Simulation summary

compound	symmetry	system	method	remark	result	lab value
Hf2Si	I4/mcm	Pd substituting for Si, 25% Pd	HSE06	-	DOS within ~0.4 eV of E_F 0.509 states/eV per atom	-
MgCoGa2	P21/c	(010) surface, 7.1 Å film	r2SCAN	-	γ_surf 1.57 J m⁻²	-
Ti-Ta compound Ti8Ta	I4/mmm	(110) face, 6.1 Å thick film	r2SCAN+D3(BJ)-ATM	-	DOS within ~0.2 eV of E_F 1.956 states/eV per atom	-
strontium gold zinc germanide (Sr2Au4ZnGe3)	P-4m2	neutral gold vacancy (V_Au) (site 2 of 3), 30-atom cell, chemical potentials of the pure elements	HSE06	doubtful: it includes the strain energy of another functional's geometry	E_f 0.94 eV	-
sodium scandium indium chloride (NaScIn2Cl6)	R3	-	r2SCAN	-	a-axis lattice constant 7.336 Å; c lattice constant 17.63 Å	-
La-Hf-Au-Ga compound LaHfAu2Ga2	P-6m2	(11-20) face, 4.4 Å thick film	HSE06	-	calculated E_g 0.00 eV	-
Nb3Cr	Fm-3m	(110) surface, 6.7 Å film	LDA	-	work function Φ 4.80 eV	-
CsPbF3	R3c	neutral Pb vacancy, 30-atom cell, from the pure elements	r2SCAN	doubtful	E_f 4.44 eV	-
Zr2V3Cr	R-3m	Nb substituting for V, 1 in 12	r2SCAN	-	substitution energy E_sub 0.09 eV	-
Sc4Cu3AgO8	R-3m	-	HSE06	-	calculated E_g 3.59 eV	-
barium indium vanadium fluoride (BaInVF6)	P3m1	neutral interstitial helium (He_i), 27-atom supercell	r2SCAN	-	maximum displacement of a host atom from its unrelaxed position 0.199 Å	-
vanadium telluride (V3Te)	Pm-3n	tantalum-on-vanadium substitution (Ta_V), substituted fraction x = 1/24	PBEsol	-	DOS within ~0.4 eV of E_F 0.643 states/eV per atom	-
α-NdB3O6	-	-	PBEsol	-	maximum local spin moment 2.894 Bohr magnetons	-
strontium platinum indium antimonide (SrPt2InSb)	P21/m	(010) face, 6.8 Å thick film	PBEsol	-	work function Φ 3.87 eV	-
Cd2Zn3S3Se2	R3m	-	SG4	doubtful	orientationally averaged electronic relative permittivity ε_r,∞ 6.975; long-wavelength index of refraction (isotropic average) 2.641	-
Ni-In compound Ni8In	I4/mmm	-	PBEsol+DMFT	-	calculated E_g 0.00 eV	-
TiNb2CN2	I4/mmm	-	HSE06	-	calculated E_g 0.00 eV	-
nickel copper selenide (Ni4CuSe8)	F-43m	-	r2SCAN	-	cell volume per atom 19.1 Å³/atom	-
Ni-Cu compound Ni8Cu	I4/mmm	-	EAM (force field)	-	incompressibility 175 GPa	-
lithium magnesium cobalt fluoride (Li2MgCoF6)	R3	neutral fluorine vacancy (V_F) (site 1 of 2), 40-atom cell, chemical potentials of the pure elements	PBEsol	-	E_f 5.11 eV	-
CaYAuSn	F-43m	(110) surface, 5.2 Å film	r2SCAN	-	γ_surf 0.67 J m⁻²	-
hexagonal Ni3In	-	-	LDA	-	DOS within ~0.4 eV of E_F 1.222 states/eV per atom; spin polarisation of the electronic states near the Fermi level -18.17 %; maximum local spin moment 0.145 Bohr magnetons	-
Ti3NbZn8	P3m1	Ag substituting for Zn (site 1 of 4), 1 in 24	r2SCAN+rVV10	-	DOS within ~0.4 eV of E_F 0.547 states/eV per atom; spin polarisation of the electronic states near the Fermi level -18.65 %; total spin magnetic moment of the cell 12.85 Bohr magnetons; maximum local spin moment 1.277 Bohr magnetons	-
lead oxide (PbO)	Fm-3m	-	PBEsol	-	cell volume per atom 17.4 Å³/atom	PbO (P4/nmm): volume 19.65 Å³/atom (30 K, diffraction)